Q: What does DFT (PBEsol) give for Rh3Si2 (space group P-3m1) (-1% biaxial strain parallel to (0001)) (remark: without LO-TO splitting)?
A: The ω_max(Γ) is 385 1/cm.

Q: What does PET-MAD-S 1.6 (machine-learned potential) give for Al3Ga2Y3N8 (space group P3m1)?
A: The cell volume per atom is 13.4 A^3/atom.

Q: What does CHGNet 0.3.0 (machine-learned potential) give for C40 WSi2?
A: The cell volume per atom is 13.6 A^3/atom.
In the lab, WSi2 (I4/mmm) shows a volume of 13.48 Å³/atom (diffraction).

Q: What does PBE+rVV10L give for ordered Zr0.5Ti0.5Si (space group Pmc21) (remark: doubtful: it includes the strain energy of another functional's geometry)?
A: The formation energy is -0.84 eV/atom.